DFT results

[PBE+D3(BJ)] ReMo3S4Se4 (Pm, no. 6), (001) in-plane biaxial strain of -2.4%: cell volume per atom = 17.7 Å³/atom
[GGA-PBEsol] GeSi3C3Sn (P3m1): cell volume per atom = 13.9 Å³/atom
[AM05] AlBN2 (P3m1, no. 156), under 8 GPa pressure: cell volume per atom = 8.0 Å³/atom
[rVV10] Au2Th (P6/mmm, no. 191): cell volume per atom = 23.6 Å³/atom; vs experimental value: volume = 22.25 Å³/atom (diffraction)
[GGA-PBEsol] TiZrHf2O8 (Pm, no. 6), uniaxially strained by +1.6% along [010]: cell volume per atom = 11.1 Å³/atom
[GGA-PBEsol] zincblende CdSe (F-43m, no. 216): cell volume per atom = 28.2 Å³/atom; vs experimental value: CdSe (P63mc): volume = 28.05 Å³/atom (diffraction)
[r²SCAN] Nb4TiZrSi12 (P2, no. 3): cell volume per atom = 14.8 Å³/atom
[SevenNet-0 (machine-learned potential)] cubic TiCaO3 (Pm-3m, no. 221): cell volume per atom = 11.8 Å³/atom; vs experimental value: TiCaO3 (Pnma): volume = 11.17 Å³/atom (298 K, diffraction)
[PET-OMat-S+D3(BJ) (machine-learned potential)] Hf3ZrS5Se3 (Cm), -0.5% biaxial strain in the (100) plane: cell volume per atom = 22.6 Å³/atom
[PET-MAD-S 1.6 (machine-learned potential)] Fe2SrP2 (I4/mmm, no. 139): cell volume per atom = 16.5 Å³/atom
[EAM (force field)] CuAl2 (C2/m, no. 12) (remark: doubtful: it relaxed to a cell whose proportions differ from the given one's by over 8%): cell volume per atom = 15.2 Å³/atom; vs experimental value: CuAl2 (I4/mcm): volume = 14.96 Å³/atom (diffraction)
[GGA-PBEsol] ZnMgO2 (I41/amd, no. 141): cell volume per atom = 9.5 Å³/atom
[DFT-LDA] SnNiCo2 (F-43m, no. 216): cell volume per atom = 12.1 Å³/atom
[PET-OMat-S (machine-learned potential)] NiFe2 (P-3m1, no. 164): cell volume per atom = 11.5 Å³/atom
[DFT-LDA] SnCoAg2 (Fm-3m, no. 225) (remark: doubtful): cell volume per atom = 15.7 Å³/atom
[PET-OMat-S (machine-learned potential)] LaYCr2O6 (R3): cell volume per atom = 12.0 Å³/atom
[SevenNet-l3i5 (machine-learned potential)] BaCaZr2O6 (Pm): cell volume per atom = 15.1 Å³/atom
[DFT-LDA] Zr3S (P6322): cell volume per atom = 20.7 Å³/atom
[PBE+U] VCuNa3O4 (Cmcm, no. 63): cell volume per atom = 14.2 Å³/atom
[GGA-PBE] CuVO2 (P63/mmc, no. 194), under 3 GPa pressure: cell volume per atom = 11.0 Å³/atom
[PBE+D3(BJ)] SbGaSe2Te (C2/m, no. 12), (100) in-plane biaxial strain of +2%: cell volume per atom = 25.9 Å³/atom
[GGA-PBE] RuNiSi2 (P21): cell volume per atom = 12.4 Å³/atom
[GGA-PBE] Co2PBr (P-6m2, no. 187), (0001) in-plane biaxial strain of -1%: cell volume per atom = 14.3 Å³/atom
[MACE-MPA-0 (machine-learned potential)] ZnFe2LiAs2 (P4mm, no. 99), uniaxially strained by +1% along [001]: cell volume per atom = 14.5 Å³/atom